DFT results

Formula & Symmetry & System & Functional & Remark & Result & expt. \\
\hline
Zn$_{3}$Au$_{2}$Ni$_{3}$ & #115 & +1.5% [001] uniaxial strain & WC & - & computed E$_{gap}$ 0.00 eV & - \\
C8H6N2O2S4 & P-1 & - & EV93 & - & harmonic mean of the directional hole effective masses 0.937 m_0 & - \\
PbMgP$_{2}$ & #122 & - & GLLB-SC & - & electron effective mass 0.13 m_0 & - \\
W$_{5}$SiN$_{6}$ & #156 & - & HISS+SOC & - & DOS within ~0.4 eV of E$_{F}$ 0.372 states/eV per atom & - \\
Co$_{2}$AgSbTe$_{4}$ & #121 & - & SevenNet-l3i5 (machine-learned potential) & - & V/N 28.7 Å³ per atom & - \\
ordered W$_{0.25}$Mo$_{0.75}$Se$_{2}$ & #187 & biaxial ε$_{∥}$ = -2%, (0001) plane & GFN1-xTB (tight binding) & doubtful: it relaxed to a cell whose proportions differ from the given one's by over 8% & harmonic mean of the directional hole effective masses 1.099 m_0; strain energy E$_{s}$ 8.418 meV/atom; average in-plane stress (σ$_{xx}$ + σ$_{yy}$)/2 (tensile > 0) -3.508 GPa & - \\
Sn$_{3}$CdO$_{4}$ & #99 & at the lattice parameters of MgSn$_{3}$O$_{4}$ & rev-vdW-DF2 & doubtful: the gap is so narrow that the bands may be inverted & harmonic mean of the directional hole effective masses 0.746 m_0 & - \\
Ga$_{2}$Al$_{4}$FeSc$_{2}$ & #139 & - & r2SCAN & - & bulk modulus B 95 GPa & - \\
Ga$_{3}$In$_{3}$N$_{3}$PAs$_{2}$ & #1 & - & r2SCAN & - & DOS within ~0.4 eV of E$_{F}$ 0.140 states/eV per atom & - \\
NiFe$_{3}$Mn$_{4}$ & #115 & - & SevenNet-l3i5 (machine-learned potential) & without LO-TO splitting & maximum zone-center phonon frequency (no LO-TO splitting) 276 cm-1 & - \\
InAl2As2Sb & Cm & on the lattice of InAl2P2Sb & PBEsol & - & bulk modulus B 82 GPa & - \\
Ga$_{6}$ScAs$_{7}$ & #160 & - & PBEsol & - & harmonic mean of the directional hole effective masses 0.183 m_0 & - \\
BaRb$_{2}$SiSe$_{4}$ & #121 & - & PBEsol & doubtful & harmonic mean of the directional hole effective masses 1.317 m_0 & - \\
In$_{4}$Al$_{3}$P$_{4}$Bi$_{3}$ & #160 & - & MACE-MPA-0 (machine-learned potential) & - & Hill shear modulus 17.10 GPa; Young's modulus (Voigt–Reuss–Hill average) 46.55 GPa; C$_{11}$ 81.34 GPa; C$_{12}$ 43.47 GPa; C$_{13}$ 41.37 GPa; C$_{33}$ 88.89 GPa & - \\
Ni$_{5}$CoFe$_{2}$ & #47 & +1.2% [001] uniaxial strain & PBEsol & - & V/N 10.6 Å³ per atom & - \\
ordered Hg$_{0.2}$Mg$_{0.4}$Zn$_{0.4}$Se$_{0.2}$Te$_{0.8}$ & #8 & biaxial ε$_{∥}$ = -1%, (010) plane & HSE06 & - & computed E$_{gap}$ 1.15 eV & - \\
MgNa2SnS4 & I-4 & - & HSE06 & doubtful: it relaxed to a cell whose proportions differ from the given one's by over 8% & C$_{13}$ 29.07 GPa; C$_{33}$ 27.06 GPa; C$_{44}$ 18.59 GPa; ν (Hill average) 0.347; speed of sound (longitudinal, polycrystalline) 4.184 km/s; transverse elastic wave velocity in the polycrystal 2.025 km/s & - \\
Al$_{8}$Ru$_{2}$Ni$_{3}$Rh$_{3}$ & #123 & P4/mmm-ordered, unlike-pair fraction 50% & r2SCAN & - & computed E$_{gap}$ 0.00 eV & - \\
MnAg$_{2}$BaSe$_{4}$ & #23 & - & MS1 & doubtful: it includes the strain energy of another functional's geometry & enthalpy of formation -0.71 eV atom⁻¹ & - \\
Al$_{3}$S$_{2}$ & #166 & at the lattice parameters of Al$_{3}$Se$_{2}$ & MACE-MPA-0 (machine-learned potential) & - & C$_{11}$ 53.71 GPa; C$_{12}$ 22.92 GPa; C$_{13}$ 30.98 GPa; C$_{33}$ 32.61 GPa; C$_{44}$ 3.99 GPa & - \\
zinc-blende BeS & #216 & - & LDA (VWN) & - & harmonic mean of the directional hole effective masses 0.453 m_0 & - \\
filled β-cristobalite-type TaCsN$_{2}$ & - & - & PBEsol & - & softest optical mode frequency at q = 0 (negative if unstable) -111.3 cm-1; ⟨ε$_{∞}$⟩ 6.450; isotropically averaged refractive index n(λ → ∞) 2.540; linear birefringence (e-ray index minus o-ray index) 0.000 & - \\
MnGaCu$_{2}$Se$_{4}$ & #121 & - & PBEsol & - & DOS within ~0.2 eV of E$_{F}$ 0.321 states/eV per atom; degree of spin polarisation around E$_{F}$ 98.47 %; highest spin moment of any atom 3.751 μB & - \\
ordered SrTa$_{0.5}$Nb$_{0.5}$NO$_{2}$ & #103 & at a pressure of 5 GPa & PBEsol & - & harmonic mean of the directional hole effective masses 0.489 m_0 & - \\
ZrTe$_{5}$ & #63 & - & rVV10 & - & computed E$_{gap}$ 0.00 eV & band gap = 0.01 eV (orthorhombic Cmcm, single crystal, 2 K, magneto-optical transmission) \\
ordered Cs$_{0.25}$Rb$_{0.25}$K$_{0.5}$SrBi & #107 & biaxial ε$_{∥}$ = +1.6%, (001) plane & MN15-L & - & electron effective mass 0.19 m_0 & - \\
UNI & #129 & - & PBEsol+U+D3(BJ) & doubtful: it relaxed to a cell whose proportions differ from the given one's by over 8% & V/N 22.8 Å³ per atom & volume = 24.43 Å³/atom (diffraction) \\
AlSbSiS & #156 & - & HSE06+D3(BJ) & - & computed direct gap E$_{g}$,dir 1.470 eV & - \\
Ag$_{4}$CdAs$_{2}$ & #166 & at the lattice parameters of MgAg$_{4}$As$_{2}$ & r2SCAN & - & average nearest-neighbor distance 2.738 Å; average distance from the Cd site to its 14 nearest neighbors 3.136 Å & - \\
Bi$_{3}$CoMn & #65 & - & r2SCAN+rVV10 & - & magnetization M 0.90 Bohr magnetons per atom & - \\
FePt2Rh & I-4m2 & - & LDA & - & V/N 13.5 Å³ per atom & - \\
BaPtZn3 & Pm-3m & - & PBEsol & - & DOS within ~0.2 eV of E$_{F}$ 0.492 states/eV per atom; Hill shear modulus 25.89 GPa; Young's modulus (Voigt–Reuss–Hill average) 69.31 GPa; C$_{11}$ 186.4 GPa; C$_{12}$ 14.19 GPa; C$_{44}$ 7.98 GPa & - \\